Simulation summary

When calcite (calcium carbonate) (at 2.5 GPa) is calculated with LDA, the average volume per atom is 11.3 A^3/atom. In the lab, CaCO3 (R-3c) at ambient pressure shows a volume of 12.22 Å³/atom (diffraction).
When TiIrRhPt intermetallic (Pmmm, no. 47) (+3% uniaxial strain along [100], other dimensions held) is calculated with r2SCAN, the mean nearest-neighbor separation is 2.745 Å, the shortest Pt–X distance (X in the first shell) is 2.745 Å and the longest Pt–neighbour distance in the first coordination sphere is 2.766 Å.
We ran PET-OMat-S (machine-learned potential) on AlZn3 (R-3m) (+3% biaxial strain in the (0001) plane) and found that its wavenumber of the lowest-lying optical phonon at the Brillouin zone centre (negative if imaginary) is 82.83 cm-1.
When calcium magnesium bismuth nitride (CaMg3Bi2N6) (P1, no. 1) is calculated with r2SCAN, the average volume per atom is 15.3 A^3/atom.